{"compound": "rhombohedral TiVC2", "space_group": "R-3m, #166", "system": "ε_biax = -3% in the (11-20) plane", "method": "DFT (PBE)", "lattice constant a [Å]": 2.942, "lattice constant c [Å]": 14.28, "density [g/cm³]": 5.588, "mean distance to the nearest neighbour [Å]": 2.044, "shortest distance from C to its first shell of neighbours [Å]": 2.030, "longest distance from C to its first shell of neighbours [Å]": 2.131}
{"compound": "hexagonal BaReO3", "space_group": "P63mc, #186", "system": "ε_biax = -2% in the (0001) plane", "method": "DFT (PBEsol)", "lattice constant a [Å]": 5.626, "lattice constant c [Å]": 5.366, "density [g/cm³]": 8.387, "mean distance to the nearest neighbour [Å]": 2.159, "shortest distance from Re to its first shell of neighbours [Å]": 2.006, "longest distance from Re to its first shell of neighbours [Å]": 2.025}
{"compound": "beta-lithium arsenate", "system": "ε_biax = +1.5% in the (001) plane", "experiment": "Li3AsO4 (Pmn21): a = 6.276 Å (powder X-ray diffraction, on the paper's own axes); unstrained Li3AsO4 (orthorhombic, Pmn21): density = 3.07 g/cm³ (288 K)", "method": "DFT (PBE)", "lattice constant a [Å]": 6.431, "lattice constant b [Å]": 5.528, "lattice constant c [Å]": 4.985, "density [g/cm³]": 2.994, "mean distance to the nearest neighbour [Å]": 1.823, "shortest distance from Li to its first shell of neighbours [Å]": 1.969}
{"compound": "rhombohedral CrFe3O6", "space_group": "R3, #146", "system": "ε_biax = +1% in the (0001) plane", "method": "DFT (PBE)", "lattice constant a [Å]": 5.067, "lattice constant c [Å]": 13.69, "density [g/cm³]": 5.164, "mean distance to the nearest neighbour [Å]": 1.945, "shortest distance from Cr to its first shell of neighbours [Å]": 1.942, "longest distance from Cr to its first shell of neighbours [Å]": 2.011}
{"compound": "trigonal magnesium germanium nitride", "space_group": "P3m1, #156", "system": "uniaxial strain ε = -0.8% along [0001]", "experiment": "unstrained MgGeN2 (Pna21): density = 4.41 g/cm³ (X-ray density, X-ray powder diffraction)", "method": "DFT (PBE)", "lattice constant a [Å]": 3.250, "lattice constant c [Å]": 5.374, "density [g/cm³]": 4.221, "mean distance to the nearest neighbour [Å]": 1.897, "mean transverse strain [%]": 0.156}
{"compound": "orthorhombic In3Ga", "space_group": "Cmmm, #65", "system": "under an applied pressure of 3 GPa", "method": "DFT (PBEsol)", "lattice constant a [Å]": 4.464, "lattice constant b [Å]": 4.825, "lattice constant c [Å]": 8.322, "density [g/cm³]": 7.674, "mean distance to the nearest neighbour [Å]": 2.994, "shortest distance from In to its first shell of neighbours [Å]": 2.934}
{"compound": "cubic K4MgNi3F12", "space_group": "Im-3m, #229", "method": "PBE+U", "lattice constant a [Å]": 8.119}
{"compound": "tetragonal LuSc2AlN4", "space_group": "I4/mmm, #139", "system": "under an applied pressure of 6 GPa", "method": "DFT (PBEsol)", "lattice constant a [Å]": 4.457, "lattice constant c [Å]": 8.683, "density [g/cm³]": 6.699, "mean distance to the nearest neighbour [Å]": 2.129, "mean distance from the Lu site to its 6 nearest neighbours [Å]": 2.253}
{"compound": "Ga3V3N8", "space_group": "P-6", "system": "-1.5% uniaxial strain along [0001]", "method": "DFT (PBEsol)", "lattice constant a [Å]": 8.174, "lattice constant c [Å]": 3.089, "density [g/cm³]": 4.404, "mean distance to the nearest neighbour [Å]": 1.788, "shortest distance from N to its first shell of neighbours [Å]": 1.732, "longest distance from N to its first shell of neighbours [Å]": 1.987}
{"compound": "rutile vanadium dioxide", "system": "ε_biax = +2.4% in the (110) plane", "experiment": "unstrained VO2 (rutile, P42/mnm): a = 4.54 Å (X-ray diffraction); unstrained VO2 (tetragonal, P42/mnm): density = 4.65 g/cm³ (theoretical density)", "method": "DFT (PBEsol)", "lattice constant a [Å]": 4.573, "lattice constant c [Å]": 2.873, "density [g/cm³]": 4.587, "mean distance to the nearest neighbour [Å]": 1.923, "shortest distance from O to its first shell of neighbours [Å]": 1.914, "longest distance from O to its first shell of neighbours [Å]": 1.983}
{"compound": "monoclinic YV4Mn3O12", "space_group": "C2/m, #12", "method": "PBE+U", "lattice constant a [Å]": 10.60, "lattice constant b [Å]": 7.664, "lattice constant c [Å]": 7.507, "β of the conventional cell [°]": 134.8}
{"compound": "monoclinic tungsten diarsenide", "space_group": "C2/m, #12", "experiment": "a = 9.079, b = 3.318, c = 7.692 Å (on the paper's own axes)", "method": "DFT (PBE)", "lattice constant a [Å]": 9.166, "lattice constant b [Å]": 3.350, "lattice constant c [Å]": 7.743, "density [g/cm³]": 10.68, "mean distance to the nearest neighbour [Å]": 2.568, "β of the conventional cell [°]": 119.2}
{"compound": "orthorhombic neodymium oxychloride", "space_group": "Cmme, #67", "method": "DFT (PBE)", "lattice constant a [Å]": 5.661, "lattice constant b [Å]": 5.696, "lattice constant c [Å]": 6.931, "density [g/cm³]": 5.816, "mean distance to the nearest neighbour [Å]": 2.604, "shortest distance from O to its first shell of neighbours [Å]": 2.338}
{"compound": "monoclinic TaWMo2P4", "space_group": "Cm, #8", "system": "ε_biax = -1% in the (100) plane", "method": "DFT (PBE)", "lattice constant a [Å]": 8.647, "lattice constant b [Å]": 3.224, "lattice constant c [Å]": 8.511, "density [g/cm³]": 9.613, "mean distance to the nearest neighbour [Å]": 2.446, "shortest distance from Mo to its first shell of neighbours [Å]": 2.433}
{"compound": "HfTiSe4", "system": "sheet", "method": "DFT (PBE)", "lattice constant a [Å]": 3.663, "lattice constant b [Å]": 6.344, "mean distance to the nearest neighbour [Å]": 2.605, "height between the outermost atoms [Å]": 3.171, "shortest distance from Se to its first shell of neighbours [Å]": 2.592, "longest distance from Se to its first shell of neighbours [Å]": 2.668}
{"compound": "orthorhombic Ge3Si11", "space_group": "Imm2, #44", "system": "uniaxial strain ε = +1.5% along [100]", "method": "DFT (PBEsol)", "lattice constant a [Å]": 3.934, "lattice constant b [Å]": 3.873, "lattice constant c [Å]": 38.09, "density [g/cm³]": 3.014, "mean distance to the nearest neighbour [Å]": 2.370, "shortest distance from Si to its first shell of neighbours [Å]": 2.359}
{"compound": "monoclinic Ga5Al3N8", "space_group": "Cm, #8", "system": "uniaxial strain ε = -2% along [001]", "method": "DFT (PBEsol)", "lattice constant a [Å]": 10.19, "lattice constant b [Å]": 6.338, "lattice constant c [Å]": 7.337, "density [g/cm³]": 5.142, "mean distance to the nearest neighbour [Å]": 1.907, "shortest distance from Ga to its first shell of neighbours [Å]": 1.920}
{"compound": "trigonal Sn4S7Se", "space_group": "P3m1, #156", "system": "uniaxial strain ε = +4.5% along [0001]", "method": "PBE+D3(BJ)", "lattice constant a [Å]": 3.678, "lattice constant c [Å]": 24.42, "density [g/cm³]": 4.518, "mean distance to the nearest neighbour [Å]": 2.597, "shortest distance from Se to its first shell of neighbours [Å]": 2.687, "longest distance from Se to its first shell of neighbours [Å]": 2.687}
{"compound": "monoclinic MnC2O6", "space_group": "P21/c, #14", "system": "AFM, alternating (001) planes", "method": "r2SCAN+D3(BJ)", "lattice constant a [Å]": 4.705, "lattice constant b [Å]": 6.688, "lattice constant c [Å]": 7.737, "density [g/cm³]": 2.423, "mean distance to the nearest neighbour [Å]": 1.351}
{"compound": "Ag2In", "space_group": "P63/mmc", "system": "at 2.5 GPa", "method": "DFT (PBE)", "lattice constant a [Å]": 4.781, "lattice constant c [Å]": 5.785, "density [g/cm³]": 9.588, "mean distance to the nearest neighbour [Å]": 2.804}
{"compound": "CuInO3", "space_group": "R3m", "system": "-2.4% uniaxial strain along [0001]", "method": "DFT (PBEsol)", "lattice constant a [Å]": 3.432, "lattice constant c [Å]": 16.56, "density [g/cm³]": 6.677, "mean distance to the nearest neighbour [Å]": 1.928, "shortest distance from In to its first shell of neighbours [Å]": 2.150, "longest distance from In to its first shell of neighbours [Å]": 2.226}
{"compound": "Y6ScGaN8", "space_group": "P2/m", "method": "DFT (PBEsol)", "lattice constant a [Å]": 5.866, "lattice constant b [Å]": 3.347, "lattice constant c [Å]": 11.02, "density [g/cm³]": 5.913, "mean distance to the nearest neighbour [Å]": 2.336, "β of the conventional cell [°]": 99.39}
{"compound": "HfTiO4", "space_group": "Pc", "system": "-1% biaxial strain in the (010) plane", "experiment": "unstrained HfTiO4 (Pbcn): density = 7.21 g/cm³", "method": "DFT (PBEsol)", "lattice constant a [Å]": 4.792, "lattice constant b [Å]": 5.322, "lattice constant c [Å]": 4.927, "density [g/cm³]": 7.706, "mean distance to the nearest neighbour [Å]": 1.909, "shortest distance from Ti to its first shell of neighbours [Å]": 1.828}
{"compound": "HgInGaTe4", "space_group": "I-4", "system": "+2.25% biaxial strain in the (001) plane", "method": "DFT (PBE)", "lattice constant a [Å]": 6.559, "lattice constant c [Å]": 11.91, "density [g/cm³]": 5.806, "mean distance to the nearest neighbour [Å]": 2.732, "shortest distance from Ga to its first shell of neighbours [Å]": 2.674, "longest distance from Ga to its first shell of neighbours [Å]": 2.674}